- SnZrAg$_4$S$_6$ (P3, No. 143): r2SCAN meta-GGA cell volume per atom 21.6 Å³ per atom
- PbZn31Te32 (P-43m): r2SCAN+rVV10 cell volume per atom 28.6 Å³ per atom
- La4Y2O9 (C2/m): r2SCAN meta-GGA cell volume per atom 15.9 Å³ per atom
- Ga$_2$ZnCl$_4$ (P2$_1$/c, No. 14): r2SCAN+rVV10 cell volume per atom 26.9 Å³ per atom
- LiNbO2 (R3m): r2SCAN meta-GGA cell volume per atom 9.6 Å³ per atom; vs observed: LiNbO2 (P63/mmc): volume 9.66 Å³/atom (diffraction)
- Zn$_8$Ni$_2$Li$_3$ (I$\bar{4}$3m, No. 217): r2SCAN meta-GGA cell volume per atom 13.2 Å³ per atom
- beta-UCdO$_4$: r2SCANh cell volume per atom 14.1 Å³ per atom; vs observed: volume 14.09 Å³/atom (diffraction)
- PtPdAs$_4$ (P2$_1$/c, No. 14): r2SCAN+rVV10 cell volume per atom 18.0 Å³ per atom